Calculated properties

DFT (r2SCAN) predicts that the (010) surface of In5N2AsSb2 (space group Cm) (4.0 Å film) has an E_vac − E_CBM of 3.6 eV.
Experiment gives bulk PtBi2 (Pa-3) a band gap of 0 eV (a metal, no gap). hybrid DFT (HSE06) gives marcasite-type PtBi2 (010) (10.2 Å film) a calculated energy band gap of 0.0 eV.
hybrid DFT (HSE06) predicts that neutral cobalt on the gallium site (Co(Ga)) in Co2 Ga2 Sr1 (space group I4/mmm) (25-atom cell, from the pure elements) (remark: doubtful: it includes the strain energy of another functional's geometry) has a defect formation energy of -4.7 eV.
DFT (r2SCAN) gives Ge3 Nb4 Ta1 (101) (space group I4/mcm) (9.1 Å film) an average nearest-neighbour interatomic distance of 2.648 Å, a film thickness t from the outermost nuclear positions of 7.558 Å and a smallest interatomic separation of 2.617 Å.